At the DFT-r2SCAN level, triple perovskite NaBa3Ir2O9 [P63/mmc, no. 194] (remark: the magnetic order is undecided) shows a largest atomic moment of 0.94 μB and a magnetisation of 0.00 T.
At the DFT-r2SCAN level, NbFe6Ge6 [P6/mmm, no. 191] shows a largest atomic moment of 2.50 μB, a magnetisation of 0.00 T, a size of the spin polarisation at Fermi level of 0.00 % and a lead of parallel spins over the best other order of -30 meV per magnetic atom. In the lab, NbFe6Ge6 (P6/mmm) shows an ordered moment of 2.05 μB (for Fe, 2 K, powder neutron diffraction).
At the DFT-r2SCAN level, MnGa2S4 (manganese thiogallate) [I-4, no. 82] shows a largest atomic moment of 4.20 μB, a magnetisation of 0.00 T and a lead of parallel spins over the best other order of -7 meV per magnetic atom.
According to DFT-r2SCAN, LiGdS2 [R-3m, no. 166] (remark: the magnetic order is undecided) has a largest atomic moment of 6.96 μB, a magnetisation of 0.97 T and a lead of parallel spins over the best other order of -2 meV per magnetic atom.
At the DFT-r2SCAN level, In7V8WO28 [C2, no. 5] (remark: the magnetic order is undecided) shows a largest atomic moment of 1.00 μB, a magnetisation of 0.22 T, a size of the spin polarisation at Fermi level of 100 % and a lead of parallel spins over the best other order of 2 meV per magnetic atom.
At the DFT-r2SCAN level, Fe8HfSe15 [P1, no. 1] shows a largest atomic moment of 3.45 μB, a magnetisation of 0.00 T and a lead of parallel spins over the best other order of -193 meV per magnetic atom.
According to DFT-HSE06, Fe-langasite Ba3Fe3SbSi2O14 (remark: the magnetic order is undecided) has a largest atomic moment of 3.85 μB, a magnetisation of 0.17 T and a lead of parallel spins over the best other order of -13 meV per magnetic atom. In the lab, it shows an ordered moment of 4.26 μB (for Fe, 1.8 K, neutron powder diffraction).
According to DFT-r2SCAN, Ba3NiTa2O9 [P-3m1] has a largest atomic moment of 1.69 μB, a magnetisation of 0.00 T and a lead of parallel spins over the best other order of -1 meV per magnetic atom.
According to DFT-r2SCAN, LaGdO2 [R-3m, no. 166] has a largest atomic moment of 6.86 μB, a magnetisation of 0.00 T, a size of the spin polarisation at Fermi level of 0.00 % and a lead of parallel spins over the best other order of -8 meV per magnetic atom.
At the r²SCAN+rVV10 level, Sc6NiTe2 [P-62m] shows a largest atomic moment of 0.06 μB, a magnetisation of 0.04 T and a size of the spin polarisation at Fermi level of 19 %.
At the r²SCAN+U level, MgFe(CO3)2 [R-3, no. 148] (remark: the magnetic order is undecided) shows a largest atomic moment of 3.51 μB, a magnetisation of 0.00 T and a lead of parallel spins over the best other order of 0.0 meV per magnetic atom.
At the DFT-PBEsol level, Ba7ScW8O32 [P1, no. 1] shows a largest atomic moment of 0.14 μB.
At the DFT-r2SCAN level, Cs2FeO4 (cesium ferrate) [Pnma, no. 62] (remark: the magnetic order is undecided) shows a largest atomic moment of 1.28 μB, a magnetisation of 0.00 T and a lead of parallel spins over the best other order of -1 meV per magnetic atom.
According to DFT-r2SCAN, MnIr2Zn [Fm-3m, no. 225] has a largest atomic moment of 3.49 μB, a magnetisation of 0.00 T, a size of the spin polarisation at Fermi level of 0.00 % and a lead of parallel spins over the best other order of -126 meV per magnetic atom.
According to r²SCAN+rVV10, Y3ReC3 [Cmcm, no. 63] (remark: the magnetic order is undecided) has a largest atomic moment of 0.04 μB, a magnetisation of 0.05 T and a size of the spin polarisation at Fermi level of 2 %.
At the DFT-r2SCAN level, TmFe2Al [Pmma, no. 51] (remark: 4f moments left out; the magnetic order is undecided) shows a largest atomic moment of 2.47 μB, a magnetisation of 0.74 T, a size of the spin polarisation at Fermi level of 15 % and a lead of parallel spins over the best other order of 2 meV per magnetic atom.
According to DFT-r2SCAN, Ac6NpO12 [R-3, no. 148] (remark: the magnetic order is undecided) has a largest atomic moment of 1.05 μB, a magnetisation of 0.03 T and a lead of parallel spins over the best other order of 0.0 meV per magnetic atom.
According to r²SCAN+rVV10, Sc10Ga3Sb3 [P-62m] (remark: the magnetic order is undecided) has a largest atomic moment of 0.08 μB, a magnetisation of 0.02 T, a size of the spin polarisation at Fermi level of 9 % and a lead of parallel spins over the best other order of 1 meV per magnetic atom.
According to DFT-r2SCAN, NpTaO4 [C2/c] has a largest atomic moment of 3.40 μB, a magnetisation of 0.00 T and a lead of parallel spins over the best other order of -6 meV per magnetic atom.
According to r²SCAN+U, MnFe7(AsO4)8 [Pm, no. 6] (remark: the magnetic order is undecided) has a largest atomic moment of 3.97 μB, a magnetisation of 0.02 T and a lead of parallel spins over the best other order of -54 meV per magnetic atom.
According to DFT-r2SCAN, Sr2Ni5Cu12 [R-3m, no. 166] has a largest atomic moment of 0.40 μB, a magnetisation of 0.05 T, a size of the spin polarisation at Fermi level of 9 % and a lead of parallel spins over the best other order of 7 meV per magnetic atom.
At the r²SCAN+rVV10 level, Sr8LuMn15Sb16 [Cm] (remark: the magnetic order is undecided) shows a largest atomic moment of 4.29 μB, a magnetisation of 0.05 T, a size of the spin polarisation at Fermi level of 32 % and a lead of parallel spins over the best other order of -194 meV per magnetic atom.
According to DFT-r2SCAN, V2Mn3Ga [Cmmm, no. 65] has a largest atomic moment of 3.19 μB, a magnetisation of 0.60 T and a size of the spin polarisation at Fermi level of 34 %.
According to r²SCAN+U, Na3CrF6 (sodium hexafluorochromate(III)) [P21/c, no. 14] (remark: the magnetic order is undecided) has a largest atomic moment of 2.41 μB, a magnetisation of 0.29 T and a lead of parallel spins over the best other order of 0.0 meV per magnetic atom.